DFT-r2SCAN predicts that rhombohedral BaCdO₂ [R3̄m] (remark: without LO-TO splitting) has a highest phonon wavenumber at q = 0 (without LO–TO splitting) of 422 1/cm.
HSE06+D3(BJ) gives monoclinic AgGaP₂Se₄S₂ [C2] a calculated energy gap of 1.65 eV.
DFT-PBEsol gives tetragonal Li₂InBS₄ [I4̄] a minimum optical phonon frequency ω_min at the Γ point (imaginary modes negative) of 106.2 1/cm, a ⟨ε_∞⟩ of 5.393, a n_∞ (orientational average) of 2.322 and a n_e − n_o of 0.081.
DFT-r2SCAN predicts that orthorhombic W₂MoPt [Pmmm] has a cell volume per atom of 15.7 Å3/atom.
DFT-r2SCAN gives orthorhombic MgV₂O₅ [Cmcm] a max. atomic spin moment m_s of 0.778 μB.
rVV10 gives Hf2SnS4Se2 [P-3m1] (+3.6% shear strain between [0001] and [1-100]) a strain-induced change in total energy of 0.674 meV per atom and a shear stress σ_s of 0.235 GPa.
DFT (LDA) gives triclinic MnC₂N₂S₂ [P1̄] a max. atomic spin moment m_s of 4.231 μB. Experiment gives MnC2N2S2 (C2/m) an ordered moment of 4.02 μB (for Mn, 1.5 K, neutron powder diffraction).
DFT-PBEsol gives cubic HfTiFe₄ [F4̄3m] (remark: doubtful) a minimum optical phonon frequency ω_min at the Γ point (imaginary modes negative) of 155.5 1/cm.
DFT-PBEsol gives tetragonal MgAg₂GeO₄ [I4̄] (remark: doubtful: the gap is so narrow that the bands may be inverted) a hole effective mass m_h* harmonically averaged over directions of 2.542 m₀.
DFT-r2SCAN predicts that trigonal In₃GaAl₂N₆ [P3m1] ((0001) biaxial strain, ε = +2.4%) has a strain-induced change in total energy of 14.42 meV per atom and an average in-plane normal stress (+ tensile, − compressive) of 7.079 GPa.
DFT (LDA) predicts that tetragonal In₂GaP₃ [I4̄m2] (biaxially strained by -2.25% in the (001) plane, cell otherwise fixed) has a strain-induced change in total energy of 13.94 meV per atom and an average in-plane normal stress (+ tensile, − compressive) of -4.294 GPa.
DFT-PBEsol gives tetragonal Mg₅CdZn₄Sn₂ [I4/mmm] (remark: doubtful: the cell and its end members may not have kept one structure) an energy of mixing ΔE_mix (reference states: Mg₃Zn₂Sn and Cd₃Zn₂Sn, both in space group P4/mmm) of -2.627 meV per atom.
DFT-r2SCAN gives Li5Pd [P-62m] a density of states N(E) averaged over approximately E_F ± 0.2 eV of 0.313 states/eV per atom.
DFT-HSE06 gives trigonal InAl₂PAs₂ [P3m1] a calculated lowest direct bandgap of 1.759 eV.
DFT-PBEsol gives trigonal RbNiAsF₆ [P3] a single-crystal elastic constant C44 of 12.65 GPa, a max. atomic spin moment m_s of 1.652 μB, a ν_VRH of 0.338, a polycrystalline P-wave velocity of 3.440 km/s, a v_t (polycrystal) of 1.702 km/s and a Debye temperature derived from elastic moduli of 221.1 K.
DFT-PBEsol predicts that ZrGaInAl [Pmmm] has a minimum optical phonon frequency ω_min at the Γ point (imaginary modes negative) of 87.21 1/cm, an electron-phonon coupling constant λ of 0.540 and a conduction-electron mean free path at room temperature of 7.566 nm.
HSE12s predicts that tetragonal Zr₂CuZn [P4/mmm] has a calculated energy gap of 0.00 eV.
DFT-PBEsol gives orthorhombic TiAgAl [Immm] a minimum optical phonon frequency ω_min at the Γ point (imaginary modes negative) of 80.13 1/cm, an electron-phonon coupling constant λ of 0.547 and a conduction-electron mean free path at room temperature of 2.795 nm.
DFT-r2SCAN gives KPS2 [P-3m1] a hole effective mass m_h* harmonically averaged over directions of 0.790 m₀ and a median energy of optical excitations of 3.439 eV.
DFT-PBEsol gives trigonal TaV₂N₃ [P31m] a single-crystal elastic constant C33 of 528.3 GPa, a single-crystal elastic constant C44 of 38.03 GPa, a ν_VRH of 0.389, a polycrystalline P-wave velocity of 6.413 km/s, a v_t (polycrystal) of 2.736 km/s and a Debye temperature derived from elastic moduli of 411.6 K.
DFT-r2SCAN gives hexagonal LaNi₃Cu₂ [P6/mmm] ((0001) biaxial strain, ε = -1.2%) (remark: without LO-TO splitting) a highest phonon wavenumber at q = 0 (without LO–TO splitting) of 291 1/cm.
r²SCAN+D3(BJ)-ATM predicts that Mg4S5O3 [R3] has a hole effective mass m_h* harmonically averaged over directions of 1.532 m₀, a max. Γ phonon freq. (computed cell) of 660.3 1/cm and an energy of mixing ΔE_mix (reference states: MgO₂ and MgS₂, both in space group Pa3̄) of 25.64 meV per atom.
rev-vdW-DF2 predicts that tetragonal TaZnAl₂ [P4/mmm] has a formation enthalpy of -0.16 eV per atom.
HSE03 gives trigonal HfMoSi₂C₄ [P3m1] a calculated energy gap of 0.00 eV.